Calculated properties

## ordered Mg0.5Zn0.5O (space group R3m)
PET-OMat-S (machine-learned potential) results
mean atomic volume: 12.3 A^3/atom

## AlBa2GaH2Si2 (space group Cm)
LDA results
mean atomic volume: 19.6 A^3/atom

## LiISe3 (space group P63)
SevenNet-0 (machine-learned potential) results
mean atomic volume: 45.9 A^3/atom

## Cd3Hf (space group I4/mmm)
PBEsol results
mean atomic volume: 20.4 A^3/atom

## ScGaN2 (space group R-3m), -0.5% biaxial strain in the (0001) plane
PBEsol results
mean atomic volume: 10.2 A^3/atom

## rock-salt scandium monosulfide, P = 2.5 GPa
PBEsol results
mean atomic volume: 16.7 A^3/atom
observed: ScS (Fm-3m) at ambient pressure: volume 17.23 Å³/atom (diffraction)

## rock-salt lanthanum antimonide, under biaxial strain of -2% in the (001) plane
LDA results
mean atomic volume: 31.8 A^3/atom
observed: unstrained LaSb (Fm-3m): volume 33.93 Å³/atom (diffraction)

## YP (space group Fm-3m)
r²SCAN results
mean atomic volume: 22.9 A^3/atom
observed: volume 22.57 Å³/atom (diffraction)

## HILi2 (space group P4/mmm)
LDA results
mean atomic volume: 19.1 A^3/atom

## aluminum
PBEsol results
mean atomic volume: 16.2 A^3/atom
observed: volume 16.60 Å³/atom (diffraction)

## TaMoN2 (space group P-6m2)
PBE results
mean atomic volume: 10.6 A^3/atom

## BaCu2S2 (space group I4/mmm)
PBEsol results
mean atomic volume: 18.3 A^3/atom
observed: BaCu2S2 (Pnma): volume 19.51 Å³/atom (diffraction)

## gallium arsenide, +2.4% [110] uniaxial strain
Tersoff (force field) results
mean atomic volume: 22.8 A^3/atom
observed: unstrained GaAs (F-43m): volume 22.59 Å³/atom (diffraction)

## body-centered cubic potassium
MACE-MPA-0 (machine-learned potential) results
mean atomic volume: 74.8 A^3/atom
observed: volume 75.62 Å³/atom (diffraction)

## H8Lu3Ti (space group Pm-3m)
PBE results
mean atomic volume: 9.6 A^3/atom

## D022 tantalum trialuminide
PBEsol results
mean atomic volume: 15.6 A^3/atom
observed: volume 15.75 Å³/atom (293 K, diffraction)

## beryllium (space group P6_3/mmc), +2.4% [0001] uniaxial strain
optB88-vdW results
mean atomic volume: 8.1 A^3/atom
observed: unstrained Be (P63/mmc): volume 8.11 Å³/atom (diffraction)

## wurtzite ZnSe (space group P63mc)
Stillinger-Weber (force field) results
mean atomic volume: 22.8 A^3/atom
observed: volume 22.39 Å³/atom (diffraction)

## γ-CuTi-type AgZr, P = 9 GPa
RPBE results
mean atomic volume: 19.3 A^3/atom
observed: AgZr (P4/nmm) at ambient pressure: volume 19.85 Å³/atom (diffraction)

## V3CdN (space group Pm-3m)
PET-OMat-S (machine-learned potential) results
mean atomic volume: 13.0 A^3/atom

## alpha-lithium aluminum oxide, -4.5% [0001] uniaxial strain
PBEsol results
mean atomic volume: 7.8 A^3/atom
observed: unstrained LiAlO2 (P41212): volume 10.52 Å³/atom (diffraction)

## Heusler Cu2InTi
r²SCAN results
mean atomic volume: 14.9 A^3/atom
observed: volume 15.05 Å³/atom (diffraction)

## iridium, P = 12 GPa
MEAM (force field) results
mean atomic volume: 13.7 A^3/atom
observed: Ir (Fm-3m) at ambient pressure: volume 14.15 Å³/atom (diffraction)

## pyrite-type iron diselenide
PBEsol results
mean atomic volume: 15.4 A^3/atom
observed: FeSe2 (Pnnm): volume 16.48 Å³/atom (50 K, diffraction)

## B2GaN2P (space group I-4m2), under biaxial strain of +1.2% in the (001) plane
PBEsol results
mean atomic volume: 9.7 A^3/atom

## Ni2Ta (space group I4/mmm), +2% [110] uniaxial strain
PBEsol results
mean atomic volume: 12.9 A^3/atom
observed: unstrained Ni2Ta (I4/mmm): volume 13.23 Å³/atom (diffraction)

## alpha-CsCl (space group Pm-3m)
PET-OMAD-S (machine-learned potential) results
mean atomic volume: 33.5 A^3/atom
observed: volume 35.04 Å³/atom (diffraction)

## Pt2Al3 (space group P-3m1), at 20 GPa
PBE results
mean atomic volume: 14.7 A^3/atom

## ordered AuAl0.75Ga1.25 (space group P-43m)
PBEsol results
mean atomic volume: 18.3 A^3/atom

## aluminum arsenide, under biaxial strain of -0.8% in the (110) plane
PBEsol results
mean atomic volume: 22.6 A^3/atom
observed: unstrained AlAs (F-43m): volume 22.67 Å³/atom (diffraction)

## InAlN2 (space group P3m1)
SevenNet-l3i5 (machine-learned potential) results
mean atomic volume: 13.3 A^3/atom

## arsenopyrite iron arsenic sulfide
rev-vdW-DF2 results
mean atomic volume: 14.5 A^3/atom
observed: volume 14.62 Å³/atom (diffraction)